{"formula": "BaPt₅", "sg": "P6/mmm", "case": "-1.5% biaxial strain in the (0001) plane", "xc": "revPBE", "calculated E_gap [eV]": 0.00}
{"formula": "15R-SiC", "sg": "R3m", "xc": "LDA", "calculated E_gap [eV]": 1.90, "observed": "band gap 2.99 eV (15R, 4.2 K)"}
{"formula": "CSi₇", "sg": "Amm2", "case": "at 1.5 GPa", "xc": "LDA", "calculated E_gap [eV]": 0.00}
{"formula": "3R-MoSSe", "sg": "R3m", "case": "+2% biaxial strain in the (0001) plane", "xc": "HSE06@PBE", "calculated E_gap [eV]": 1.06, "observed": "MoSSe (P3m1): band gap 1.96 eV (film, 1 layer, 13 K, scanning tunnelling spectroscopy)"}
{"formula": "Sr2Ti2Sb2OF2", "sg": "I4/mmm", "xc": "LAK", "calculated E_gap [eV]": 0.00}
{"formula": "wurtzite magnesium telluride", "case": "+1.2% biaxial strain in the (0001) plane", "xc": "LDA", "calculated E_gap [eV]": 2.10, "observed": "unstrained MgTe (β, wurtzite, P63mc): band gap 3.49 eV (direct)"}
{"formula": "O1-nickel dioxide", "sg": "P-3m1", "xc": "GW (G0W0@PBE)", "calculated E_gap [eV]": 1.52}
{"formula": "WReSe₄", "sg": "P-6m2", "xc": "SCAN", "calculated E_gap [eV]": 0.00}
{"formula": "Ti₂N₂O", "sg": "Cmc2₁", "xc": "B3LYP", "calculated E_gap [eV]": 3.47}
{"formula": "AuCu₃Sn₄", "sg": "C2", "xc": "r²SCAN", "calculated E_gap [eV]": 0.00}
{"formula": "CdI2-type vanadium(II) chloride", "xc": "PBE+D3(BJ)", "remark": "not the ground state", "calculated E_gap [eV]": 1.22}
{"formula": "Cs₂HgO₂", "sg": "I4/mmm", "xc": "SCAN", "calculated E_gap [eV]": 2.51}
{"formula": "CsHgAs₃O₆", "sg": "R3", "case": "+2% biaxial strain in the (0001) plane", "xc": "HSE06@PBE", "calculated E_gap [eV]": 2.53}
{"formula": "Nb3WC2", "sg": "Cm", "case": "-1% uniaxial strain along [001]", "xc": "PBEsol", "calculated E_gap [eV]": 0.00}
{"formula": "SnO", "sg": "Pmn21", "case": "+2.25% shear strain between [001] and [100]", "xc": "r2SCAN+D3(BJ)", "calculated E_gap [eV]": 1.58, "observed": "unstrained SnO (P4/nmm): band gap 0.7 eV"}
{"formula": "Na2BaMgPNO8", "sg": "P3", "case": "+1.2% uniaxial strain along [11-20]", "xc": "PBE0@PBE", "calculated E_gap [eV]": 7.19}
{"formula": "TaMo₂ReS₈", "sg": "Pmm2", "case": "-1% biaxial strain in the (010) plane", "xc": "r2SCAN+D3(BJ)", "remark": "doubtful: the result may have an error that comes from the set-up or the analysis", "calculated E_gap [eV]": 0.00}
{"formula": "ScInN2", "sg": "P4/mmm", "case": "-1.5% uniaxial strain along [100]", "xc": "PBE", "calculated E_gap [eV]": 0.61}
{"formula": "In4Al2P3N3", "sg": "Cm", "xc": "HSE06+D4", "calculated E_gap [eV]": 0.00}
{"formula": "CoBr2", "case": "sheet", "xc": "HSE06", "calculated E_gap [eV]": 3.25}
{"formula": "GeBi₂Se₂Te₂", "case": "two-dimensional crystal", "xc": "HSE06@PBE", "calculated E_gap [eV]": 0.83}
{"formula": "K₄PtNiH₄", "sg": "P4/mmm", "case": "-3% uniaxial strain along [110]", "xc": "B3LYP", "calculated E_gap [eV]": 1.23}
{"formula": "ScAlN2", "sg": "P3m1", "case": "on the lattice of GaAlN2", "xc": "r2SCANh+SOC", "calculated E_gap [eV]": 4.18}
{"formula": "InGaO₃", "sg": "Cm", "case": "+3% uniaxial strain along [001]", "xc": "PBE0@PBE", "calculated E_gap [eV]": 3.38, "observed": "unstrained InGaO3 (β-Ga2O3 type, C2/m): band gap 3.3 eV (approximate)"}
{"formula": "InAlO₃", "sg": "Cm", "case": "-0.75% uniaxial strain along [001]", "xc": "PW91", "calculated E_gap [eV]": 1.57}
{"formula": "zirconium titanate", "sg": "P-4m2", "xc": "r²SCAN", "calculated E_gap [eV]": 2.83, "observed": "ZrTiO4 (alloy, Pbcn): band gap 3.65 eV (diffuse reflectance at room temperature)"}
{"formula": "CsAuO", "sg": "Cmcm", "xc": "HSE06", "calculated E_gap [eV]": 2.47}
{"formula": "Au₂IBr", "sg": "I4₁md", "xc": "PBEsol+D3(BJ)", "calculated E_gap [eV]": 1.91}
{"formula": "CdHgS₂", "sg": "Pmm2", "xc": "PBE0@PBE", "calculated E_gap [eV]": 1.73}
{"formula": "bismuth oxyselenide", "sg": "I4/mmm", "xc": "HSE06@PBE", "calculated E_gap [eV]": 1.22}
{"formula": "Hf₂GeSiO₈", "sg": "Cmm2", "xc": "HSE06@PBE", "calculated E_gap [eV]": 4.39}
{"formula": "Sr₂Bi₂O₄BrCl", "sg": "Amm2", "case": "-0.75% biaxial strain in the (001) plane", "xc": "PBE", "calculated E_gap [eV]": 3.30}